Simulation summary

compound, space group, case, lab value, functional, mean atomic volume [Å3/atom]
Fe3CoB2, Fmm2, under biaxial strain of +1.6% in the (010) plane, -, PET-OMat-S (machine-learned potential), 9
LiBiTi2O6, R3, -1% biaxial strain in the (0001) plane, -, PBEsol, 11
NbAs, I41md, +1% biaxial strain in the (001) plane, unstrained NbAs (I41md): volume = 17.39 Å³/atom (diffraction), PET-OMAD-S (machine-learned potential), 17
Ta3CN2, Ima2, -, -, PET-OMat-S (machine-learned potential), 12
In2GaAlSb4, P3m1, under biaxial strain of +2.4% in the (0001) plane, -, PET-MAD-S 1.6 (machine-learned potential), 33
gray As, R-3m, -, volume = 21.53 Å³/atom (diffraction), LDA, 21
PbSi2C3, Imm2, "ε_[010] = +2.4%, uniaxial", -, PET-MAD-S 1.6+D3(BJ) (machine-learned potential), 13
Sc2TaNbO8, P2, "ε_[001] = -1.5%, uniaxial", -, SevenNet-0 (machine-learned potential), 12